DFT results

| Crystal | Space group | Method | Remark | Formation energy per atom [eV/atom] | observed |
|---|---|---|---|---|---|
| ZnSiN2 | P-6m2 | MACE-MPA-0 (machine-learned potential) | doubtful: it includes the strain energy of another functional's geometry | 0.31 | - |
| Ni4ErY3Sb4 | P-43m | MACE-MPA-0 (machine-learned potential) | - | -0.90 | - |
| AlB3N3Sb | Pmm2 | MACE-MPA-0 (machine-learned potential) | doubtful: it includes the strain energy of another functional's geometry | -0.19 | - |
| MoPd2Co3Si3 | Amm2 | MACE-MPA-0 (machine-learned potential) | - | -0.45 | - |
| CuSbSe2 | R3m | AM05 | doubtful: it includes the strain energy of another functional's geometry | 0.02 | CuSbSe2 (Pnma): formation enthalpy = -98.4 kJ/mol (at 298 K, by electromotive force measurements) |
| Ni5Pd3Si8 | Cm | LDA | - | -0.56 | - |
| Al2BiLaO6 | P4/mmm | MACE-MPA-0 (machine-learned potential) | - | -2.80 | - |
| Fe3CrSi4 | R3 | r2SCAN | doubtful: it includes the strain energy of another functional's geometry | -0.23 | - |